Computed values

B2 CoTi (Pm-3m) by EAM (force field) -> volume per atom 14.2 A^3/atom
bismuth tantalum telluride BiTaTe4 (Pmn2_1), +0.8% biaxial strain in the (001) plane by PBE+D3(BJ) -> volume per atom 30.7 A^3/atom
zinc-blende CdTe (F-43m), +1% uniaxial strain along [111] by MACE-MPA-0+D3(BJ) (machine-learned potential) -> volume per atom 35.2 A^3/atom; vs lab value: unstrained CdTe (F-43m): volume = 34.01 Å³/atom (diffraction)
tantalum tungsten molybdenum sulfide TaW2MoS8 (Pmm2) by DFT (LDA) -> volume per atom 17.0 A^3/atom
Na2CoGaO4 (P-3m1) by DFT-PBE -> volume per atom 10.2 A^3/atom
lead hafnium titanium oxide Pb2HfTiO6 (P4mm), +1% biaxial strain in the (001) plane by DFT-PBEsol -> volume per atom 13.4 A^3/atom
barium palladium oxide Ba4PdO6 (R-3c) by DFT-r2SCAN -> volume per atom 17.4 A^3/atom
CdSnF6 (R-3), +3% biaxial strain in the (0001) plane by DFT-PBE -> volume per atom 17.6 A^3/atom; vs lab value: unstrained CdSnF6 (R-3): volume = 15.06 Å³/atom (diffraction)
3C-GaP by rSCAN -> volume per atom 20.5 A^3/atom; vs lab value: volume = 20.24 Å³/atom (diffraction)
Ta2AuMg intermetallic (Pmmm) by MACE-MPA-0 (machine-learned potential) -> volume per atom 17.8 A^3/atom
GeBiSbSe4 (I-4m2), at 3 GPa by PET-OMat-S (machine-learned potential) -> volume per atom 26.3 A^3/atom
Ge2SbAuTe5 (P3m1), -2% biaxial strain in the (0001) plane by DFT-PBE -> volume per atom 27.7 A^3/atom
barium chromium antimonide BaCrSb2 (I4/mmm) by MACE-MPA-0 (machine-learned potential) -> volume per atom 31.1 A^3/atom
lanthanum iron aluminum oxide La3FeAl2O9 (P4/mmm), -2% biaxial strain in the (001) plane by MACE-MPA-0 (machine-learned potential) -> volume per atom 11.2 A^3/atom
Ge3Hf3N8 (Pm) by DFT-PBEsol -> volume per atom 14.3 A^3/atom
MgSiSb2 (Pna2_1) by DFT (LDA) -> volume per atom 29.3 A^3/atom
TaNbC2 (P-6), at 2 GPa by DFT-PBE -> volume per atom 12.1 A^3/atom
beryllium yttrium niobium silicide Be2YNbSi2 (P-3m1), -2% biaxial strain in the (0001) plane by MACE-MPA-0 (machine-learned potential) -> volume per atom 14.5 A^3/atom
NbW3C4 (Imm2), +3% biaxial strain in the (100) plane by DFT-PBE -> volume per atom 11.3 A^3/atom
ZrNbRu2Si2 (Pm), +1% biaxial strain in the (010) plane by DFT-r2SCAN -> volume per atom 15.4 A^3/atom
lithium titanium molybdenum oxide Li2TiMoO6 (P4/mmm), at 5 GPa by vdW-DF -> volume per atom 11.5 A^3/atom
Cu4BN2Cl (P4/mmm) by optB88-vdW -> volume per atom 12.7 A^3/atom
Li2BiF5 (I4/m) by AM05 -> volume per atom 16.2 A^3/atom
Pb3Ge2Te5 (R-3m), -2% biaxial strain in the (10-10) plane by DFT-PBEsol -> volume per atom 29.5 A^3/atom